| crystal | space group | system | functional | remark | result | experimental value |
|---|---|---|---|---|---|---|
| CsYZnSe3 | Cmcm | at the r2SCAN+rVV10 geometry | G0W0 from r²SCAN, plus r²SCAN's shift by spin-orbit coupling | - | theoretical least direct gap 3.73 eV | band gap 2.29 eV (orthorhombic, single crystal, (001) face) |
| RbAg2SbS4 | P3221 | on the r2SCAN+rVV10 structure | DD-RSH-CAM with spin-orbit coupling | - | theoretical band gap 2.4 eV | - |
| Pb4V2O4(Se2O5)(SeO3)4 | Fdd2 | - | revPBE | it relaxed far from the starting structure | volume 20 Å³/atom | volume 15.07 Å³/atom (296 K, diffraction) |
| sodium octaborate | P21/c | - | r²SCAN+D3 | - | formation energy -2.6 eV/atom | formation enthalpy -5902.8 kJ/mol (298 K) |
| beryllonite (NaBePO4) | P21/c | - | r²SCANh | - | static dielectric constant 6 | - |
| chalcopyrite copper indium disulfide | I-42d | structure relaxed at the r²SCAN level | hybrid DFT (HSE06) | - | theoretical band gap 1.2 eV | band gap 1.53 eV (bulk) |
| L21 Ru2HfSn | - | - | LAK | - | lattice constant a 6.484 Å | - |
| topaz-OH (Al2SiO4(OH)2) | Pnma | - | optB86b-vdW | - | volume 8 Å³/atom | - |
| GdRh2Si2 | I4/mmm | - | PBE0 | - | spin moment of Gd 7.17 μB | - |
| CsInTe2 | C2/c | - | hybrid DFT (HSE06) | - | volume 45 Å³/atom | volume 42.56 Å³/atom (293 K, diffraction) |
| C14 zirconium dialuminide | - | - | revPBE+D3 | - | lattice constant a 5.209 Å; lattice constant c 8.604 Å | a = 5.282, c = 8.748 Å (Zn2Mg type) |
| hexagonal close-packed rhenium | - | - | r²SCAN+D3 | - | longitudinal speed of sound 5.52 km/s; transverse speed of sound 2.95 km/s; Debye temperature 401 K | longitudinal speed of sound 5.3 km/s, transverse speed of sound 2.89 km/s (polycrystal), Debye temperature 430 K (compiled low-temperature limit) |